Simulation summary

1. MoSi (P-6m2, No. 187): PET-OMat-S (machine-learned potential) V/N 15 Å^3/atom
2. OsSe2 (Pnnm, No. 58): SevenNet-l3i5 (machine-learned potential) V/N 19 Å^3/atom; vs measured: OsSe2 (Pa-3): volume 17.52 Å³/atom (diffraction)
3. Cu8O2SeS (F-43m, No. 216): MACE-MPA-0 (machine-learned potential) V/N 17 Å^3/atom
4. ordered Ba0.5Sr0.5Hf0.5Ti0.5O3 (Pmm2, No. 25): DFT-PBEsol V/N 13 Å^3/atom